First-principles data

silicon(IV) sulfide (#180) | PBE | average volume per atom: 26.9 Å³ per atom; vs experimental value: SiS2 (I-42d): volume = 21.34 Å³/atom (diffraction)
CaAgO<sub>2</sub> (#67) | SevenNet-0 (machine-learned potential) | average volume per atom: 13.8 Å³ per atom
W<sub>3</sub>Ni (#221) | PET-OMat-S (machine-learned potential) | average volume per atom: 14.9 Å³ per atom
La2NiLiSb4 (P-4m2), -1% biaxial strain in the (100) plane | MACE-MPA-0 (machine-learned potential) | average volume per atom: 25.1 Å³ per atom
FeNiB<sub>2</sub> (#38), -2.4% uniaxial strain along [010] | LDA | average volume per atom: 7.5 Å³ per atom
wurtzite CuI (P63mc) | PBE+D2 | average volume per atom: 26.3 Å³ per atom; vs experimental value: volume = 28.51 Å³/atom (diffraction)
ordered Sb<sub>2</sub>Te<sub>0.5</sub>Se<sub>0.5</sub> (#164), +1.5% uniaxial strain along [0001] | PBEsol | average volume per atom: 28.9 Å³ per atom
SnBi2Sb2Te7 (P-3m1), at 0.5 GPa | PET-OMat-S+D3(BJ) (machine-learned potential) | average volume per atom: 32.0 Å³ per atom
Cu<sub>4</sub>In<sub>3</sub>Sn (#25) | r2SCAN | average volume per atom: 17.7 Å³ per atom
PbSn4Se5 (I4/mmm) | PBEsol | average volume per atom: 26.7 Å³ per atom
Ag<sub>2</sub>PdSn (#6), -2% uniaxial strain along [001] | PBEsol | average volume per atom: 17.1 Å³ per atom
Pt<sub>4</sub>GePb (#187) | PBEsol | average volume per atom: 16.6 Å³ per atom
Mn<sub>6</sub>ZnAlC<sub>2</sub> (#123) | MACE-MPA-0 (machine-learned potential) | average volume per atom: 11.4 Å³ per atom
LuVHg (#107) | PBEsol (remark: not the ground state) | average volume per atom: 20.4 Å³ per atom
ordered ZnS<sub>0.5</sub>Se<sub>0.5</sub> (#156), -0.5% biaxial strain in the (0001) plane | r2SCAN | average volume per atom: 21.0 Å³ per atom
moncheite (platinum ditelluride) | r²SCAN+D3(BJ) | average volume per atom: 24.7 Å³ per atom; vs experimental value: volume = 24.43 Å³/atom (diffraction)
ZrMoN2 (P-6m2) | optB88-vdW | average volume per atom: 13.1 Å³ per atom
cubic BaZrO3 (Pm-3m), -2% uniaxial strain along [111] | PBEsol | average volume per atom: 14.5 Å³ per atom; vs experimental value: unstrained BaZrO3 (Pm-3m): volume = 14.73 Å³/atom (diffraction)
La<sub>2</sub>ScAlO<sub>6</sub> (#87), +1% biaxial strain in the (001) plane | PBE | average volume per atom: 12.5 Å³ per atom
Cd<sub>3</sub>S<sub>2</sub>Se (#156) | PET-OMAD-S (machine-learned potential) | average volume per atom: 25.8 Å³ per atom
Ba2NbPbO6 (P4/mmm) | vdW-DF-C09 | average volume per atom: 15.5 Å³ per atom
PtCo<sub>2</sub>Al<sub>6</sub> (#123), at 8 GPa | SevenNet-l3i5 (machine-learned potential) | average volume per atom: 14.9 Å³ per atom
manganese monoselenide (#194) | LDA (remark: not the ground state) | average volume per atom: 15.4 Å³ per atom; vs experimental value: MnSe (P63mc): volume = 24.70 Å³/atom (diffraction)
HfSnO<sub>4</sub> (#115) | r2SCAN | average volume per atom: 11.2 Å³ per atom
FePt2Ni (Pmmm), +2.4% uniaxial strain along [001] | EAM (force field) | average volume per atom: 12.8 Å³ per atom
Mg<sub>2</sub>TlZn (#216) | PBE | average volume per atom: 22.4 Å³ per atom
LaScO3 (P3m1) | LDA | average volume per atom: 13.3 Å³ per atom; vs experimental value: LaScO3 (Pnma): volume = 13.31 Å³/atom (diffraction)
rock-salt TaC (Fm-3m) | PBEsol | average volume per atom: 10.9 Å³ per atom; vs experimental value: volume = 11.04 Å³/atom (diffraction)
β-dimolybdenum nitride, -1.2% biaxial strain in the (001) plane | PBEsol | average volume per atom: 11.6 Å³ per atom; vs experimental value: unstrained Mo2N (I41/amd): volume = 11.76 Å³/atom (diffraction)
ordered WSe<sub>0.5</sub>Te<sub>1.5</sub> (#156), -2.4% uniaxial strain along [11-20] | LDA | average volume per atom: 22.4 Å³ per atom
KGeAsF<sub>2</sub> (#187), at 1.5 GPa | revPBE | average volume per atom: 21.9 Å³ per atom
TaVS<sub>5</sub> (#6), at 3 GPa | PBEsol | average volume per atom: 18.9 Å³ per atom